Simulation summary

hexagonal B6 Mg2 Re1 in #191; WC (remark: doubtful); near-Fermi-level density of states (DOS, window half-width ≈ 0.2 eV): 0.317 states/eV per atom
cubic B6 Co20 Mn3 in #225; PBE; computed Eg sampled on the k-grid (possibly larger than the full-zone gap, set to 0 when less than 0.1 eV): 0.00 eV
rhombohedral Hg3 Se2 Te3 Zn2 in #160; Stillinger-Weber (force field); lowest optical phonon frequency at Γ (imaginary shown as negative): 26.10 cm⁻¹
rutile CuF2 in #136; PBEsol; atomic volume: 11.2 Å³/atom [experimental value: CuF2 (P21/c): volume 11.57 Å³/atom (diffraction)]